Calculations on PbCoH₃ (space group Cmcm) with LDA (remark: without LO-TO splitting) yield a highest optical phonon frequency at Γ of 1989 cm⁻¹.
With SevenNet-l3i5 (machine-learned potential), we obtain for AlGa₄NAs₄ (space group I-4m2) a Voigt–Reuss–Hill shear modulus of 27.39 GPa, a Young's modulus (Voigt–Reuss–Hill average) of 72.22 GPa, a second-order elastic constant C11 of 101.7 GPa, a second-order elastic constant C12 of 39.70 GPa, a second-order elastic constant C13 of 54.06 GPa and a second-order elastic constant C33 of 98.92 GPa.
With PBE+D3(BJ), we obtain for 2H-WSe₂ ((0001) in-plane biaxial strain of +1%) an a of 3.310 angstrom, a c-axis lattice parameter of 12.72 angstrom, a ρ_calc of 9.400 g/cm^3, an average distance from each atom to its closest neighbor of 2.540 angstrom, a shortest bond length from Se to its first coordination sphere of 2.540 angstrom and a d_max from Se to its first coordination shell of 2.540 angstrom. As measured, unstrained WSe2 (P63/mmc) has a = 3.3 Å. As measured, unstrained WSe2 (hexagonal, P63/mmc) has a density of 9 g/cm³.
Calculations on B1 LaS (external pressure of 1 GPa) with PBE yield an a of 5.858 angstrom, a ρ_calc of 5.648 g/cm^3, an average distance from each atom to its closest neighbor of 2.929 angstrom, a shortest bond length from S to its first coordination sphere of 2.929 angstrom, a d_max from S to its first coordination shell of 2.929 angstrom and a relative volume change of -1.194 %. Experimentally, LaS (cubic, Fm-3m) at ambient pressure has a density of 5.75 g/cm³. Experimentally, LaS (rock-salt, Fm-3m) at ambient pressure has a = 5.84 Å.
With PBE, we obtain for ZnCu₇ (space group P2/m) ((001) in-plane biaxial strain of +0.8%) a DOS at the Fermi level of 0.282 states/eV per atom, an elastic strain energy of 1.129 meV per atom and an average of the two in-plane principal stresses (tension taken as positive) of 1.952 GPa.
Calculations on MgGeO2 (space group P4mm) with LDA yield a CBM effective mass of 0.58 mₑ.
Calculations on ZnCl₂ (space group Pnnm) with PBEsol yield a calculated band-gap energy of 3.16 eV.
Calculations on VYLi₄O₆ (space group C2) with PBEsol (remark: doubtful) yield a CBM effective mass of 1.70 mₑ.
Calculations on VMnO₄ (space group P2₁/c) ((010) in-plane biaxial strain of +1.6%) with PBE yield an average DOS within approximately ±0.4 eV of the Fermi level of 0.341 states/eV per atom, a spin polarisation near the Fermi level of 64.58 %, a maximum spin magnetic moment on a single atom of 2.753 μB, an elastic strain energy of 4.735 meV per atom and an average of the two in-plane principal stresses (tension taken as positive) of 4.828 GPa.
With LDA, we obtain for NiCo₂IrSi₄ (space group Pm) (remark: doubtful: it includes the strain energy of another functional's geometry) a formation enthalpy of -0.67 eV/atom.
With r2SCAN, we obtain for Al₆Ti₂Ta (space group C222) (external pressure of 10 GPa) a volume of 15.4 Å³/atom.
Calculations on NbTaMgO₆ (space group P-42₁m) with SevenNet-l3i5+D3(BJ) (machine-learned potential) (remark: without LO-TO splitting) yield a highest optical phonon frequency at Γ of 854 cm⁻¹.
With r2SCANh, we obtain for cubic perovskite SnPbO₃ a calculated band-gap energy of 2.97 eV. In the lab, SnPbO3 (Fd-3m) shows a band gap of 2.8 eV (powder, UV-vis diffuse reflectance).
With PET-OMAD-S (machine-learned potential), we obtain for rock salt VO (remark: without LO-TO splitting) a highest optical phonon frequency at Γ of 250 cm⁻¹.
Calculations on a freestanding sheet of ZrNBr (biaxial strain ε_∥ = +1%) with RPBE yield a directional harmonic mean hole mass ⟨1/m_h*⟩⁻¹ of 2.024 mₑ, an elastic strain energy of 1.999 meV per atom and an avg. in-plane σ_2D (tension > 0) of 1.766 N/m.
With rev-vdW-DF2, we obtain for MnNbCl6 (space group P-31m) a maximum spin magnetic moment on a single atom of 4.122 μB.